crystal & symmetry & case & expt. & theory & result \\
\hline
Mg$_3$Y$_3$RhAgZn & P$\bar{6}$ & - & - & PET-MAD-S 1.6 (machine-learned potential) & volume 22.5 Å³/atom \\
HfGe$_2$Si$_3$N$_8$ & Pm & - & - & MACE-MPA-0 (machine-learned potential) & lowest optical phonon at the zone centre (negative if imaginary) 84.20 cm⁻¹ \\
C6H2F4 & P21/c & - & volume = 11.81 Å³/atom (173 K, diffraction) & PET-MAD-S 1.6+D3(BJ) (machine-learned potential) & volume 11.0 Å³/atom \\
Mo$_4$S$_7$Te & P3m1 & - & - & r²SCAN+D3(BJ) & volume 18.7 Å³/atom \\
AlMo$_3$ & Immm & - & - & PBEsol & density of states within about 0.2 eV of the Fermi level 0.746 states/eV per atom; mean Fermi velocity 3.796 10⁵ m/s \\
MgSnF$_6$ & Fm$\bar{3}$m & - & - & HSE06 & theoretical band gap 7.48 eV \\
MoPt$_2$ & Immm & at p = 4 GPa & - & HSE12s & theoretical band gap 0.00 eV \\
3R-Ta$_2$CS$_2$ & - & under biaxial strain of +2% in the (0001) plane & - & r²SCAN+D3(BJ) & strain normal to the (0001) plane -1.371 % \\